According to r2SCAN+SOC, TaVTi4Ga2 (space group I4/mmm, #139) has a density of states within about 0.2 eV of the Fermi level of 0.990 states/eV per atom, a largest spin moment on one atom of 1.875 μB and a largest orbital moment on one atom, in size of 0.015 μB.
According to DFT (LDA), Li3Ru (space group P63/mmc) (on the lattice of Mg3Ru) has a density of states within about 0.2 eV of the Fermi level of 1.037 states/eV per atom, a spin polarisation near the Fermi level of -68.63 % and a largest spin moment on one atom of 1.000 μB.
At the DFT-r2SCAN level, Ba2Rh (space group Fm-3m, #225) shows a density of states within about 0.2 eV of the Fermi level of 0.814 states/eV per atom and a mean Fermi velocity of 3.827 10⁵ m/s.
At the DFT-PBEsol level, HfHgTe2 (space group P3m1) shows a density of states within about 0.2 eV of the Fermi level of 0.234 states/eV per atom, a mean Fermi velocity of 5.218 10⁵ m/s, an elastic constant C11 of 48.36 GPa, an elastic constant C12 of 9.82 GPa, an elastic constant C13 of 6.19 GPa and an elastic constant C33 of 25.22 GPa.
According to DFT (LDA), NiSiP2 (space group P-4m2, #115) has a density of states within about 0.2 eV of the Fermi level of 0.387 states/eV per atom, a mean Fermi velocity of 5.482 10⁵ m/s, a shear modulus (Hill average) of 42.65 GPa, a Young's modulus (Hill average) of 115.1 GPa, an elastic constant C11 of 179.3 GPa and an elastic constant C12 of 68.99 GPa.
At the AM05 level, ScZrRuRh (space group F-43m) shows a density of states within about 0.2 eV of the Fermi level of 0.351 states/eV per atom.
At the DFT-r2SCAN level, CaZrPt2Sn (space group I-4m2, #119) shows a density of states within about 0.2 eV of the Fermi level of 0.568 states/eV per atom.
According to HSE03, PtPd2 (space group Cmcm, #63) (remark: doubtful: it relaxed to a cell whose proportions differ from the given one's by over 8%) has a density of states within about 0.2 eV of the Fermi level of 1.120 states/eV per atom.
According to SCAN, TaSi2 (space group Fddd, #70) has a density of states within about 0.2 eV of the Fermi level of 0.246 states/eV per atom.
According to optB86b-vdW, Pt (space group Fm-3m) (+1.5% biaxial strain in the (111) plane) has a density of states within about 0.2 eV of the Fermi level of 1.836 states/eV per atom, a mean Fermi velocity of 4.113 10⁵ m/s, a Drude plasma energy (mean over directions) of 8.655 eV, a Drude plasma energy (in the basal plane) of 8.456 eV, a Drude plasma energy (along c) of 9.039 eV and a resistivity times mean free path, ρλ (mean over directions) of 3.631 10⁻¹⁶ Ω m². Experimentally, unstrained Pt (Fm-3m) has a plasma energy of 5.15 eV (Drude fit by eye to infrared optical constants) and a plasma energy of 5.1 eV.
According to DFT (LDA), Sn2Si2CGe3 (space group Amm2, #38) (uniaxial strain ε = -4.5% along [001]) (remark: doubtful: the k-mesh, or the interpolation on it, may be too coarse) has a density of states within about 0.2 eV of the Fermi level of 0.158 states/eV per atom.
At the LDA+U level, SmIr2Ge2 (space group I4/mmm, #139) shows a density of states within about 0.2 eV of the Fermi level of 0.430 states/eV per atom, a spin polarisation near the Fermi level of 26.52 % and a largest spin moment on one atom of 5.674 μB.
According to r2SCAN+rVV10, CoAlGe (space group P4/nmm, #129) (ε_biax = +2% in the (110) plane, all other strains zero) has a density of states within about 0.2 eV of the Fermi level of 0.339 states/eV per atom, a spin polarisation near the Fermi level of 16.49 %, a largest spin moment on one atom of 0.692 μB, an energy relative to the unstrained cell of 11.62 meV/atom and a mean in-plane stress, positive in tension of 6.316 GPa.
According to optB88-vdW, CrCo8 (space group I4/mmm, #139) (remark: doubtful) has a density of states within about 0.2 eV of the Fermi level of 1.316 states/eV per atom, a spin polarisation near the Fermi level of -50.55 % and a largest spin moment on one atom of 1.684 μB.
According to WC, TiCo2Pt (space group P4/mmm, #123) (ε_biax = -2.25% in the (001) plane, all other strains zero) has a density of states within about 0.2 eV of the Fermi level of 0.921 states/eV per atom, a mean Fermi velocity of 2.436 10⁵ m/s, a spin polarisation near the Fermi level of -54.19 % and a largest spin moment on one atom of 1.029 μB.
At the DFT-PBEsol level, D022 NbAl3 (uniaxial strain ε = -1% along [100]) shows a density of states within about 0.2 eV of the Fermi level of 0.161 states/eV per atom, a mean Fermi velocity of 2.931 10⁵ m/s, an energy relative to the unstrained cell of 1.054 meV/atom and a uniaxial stress, positive in tension of -2.174 GPa.
At the optB86b-vdW level, Sr2Cu2Ag (space group Immm, #71) shows a density of states within about 0.2 eV of the Fermi level of 0.557 states/eV per atom.
According to OFR2, Ta5W (space group C2/m, #12) has a density of states within about 0.2 eV of the Fermi level of 1.117 states/eV per atom.
According to r2SCAN+SOC, B19 TiAu (space group Pmma, #51) (under biaxial strain of +1.5% in the (001) plane) (remark: doubtful: the average over energy may be far from the value at the Fermi level itself, and can even change the other way) has a density of states within about 0.2 eV of the Fermi level of 0.746 states/eV per atom.
According to optB88-vdW, PtTe2 (space group Pnnm, #58) has a density of states within about 0.2 eV of the Fermi level of 0.726 states/eV per atom.
At the BEEF-vdW level, Ti2TaAu (space group Ama2, #40) (remark: doubtful: the average over energy may be far from the value at the Fermi level itself, and can even change the other way) shows a density of states within about 0.2 eV of the Fermi level of 0.756 states/eV per atom.
At the r2SCAN+SOC level, ordered LaRuGe0.5Si0.5 (space group P4mm, #99) shows a density of states within about 0.2 eV of the Fermi level of 0.738 states/eV per atom.
At the AM05 level, Ni2B (space group I4/mcm) shows a density of states within about 0.2 eV of the Fermi level of 0.614 states/eV per atom.
According to DFT-r2SCAN, BaAu2Sn2 (space group I4/mmm) has a density of states within about 0.2 eV of the Fermi level of 0.427 states/eV per atom.